Al2ZnSiP4 (space group Pmn21) | r²SCAN+rVV10 | static dielectric constant 10
RhSbTe (space group P213) | r2SCAN | static dielectric constant 30
Be2MgN2 (space group P-3m1) | r2SCAN | static dielectric constant 12
GaZnLaO4 (space group I-4) | r2SCAN | static dielectric constant 17
CsInTe2 (space group I4/mcm) | r²SCAN+rVV10 | static dielectric constant 9
AuC4N3 (space group P21/m) | r²SCAN+D4 | static dielectric constant 5
Cd(SCN)2 (space group P21/c) | r2SCAN | static dielectric constant 12
ZnSr2TeO6 (space group C2/m) | r2SCAN | static dielectric constant 17; vs observed: static permittivity = 14.1 (powder)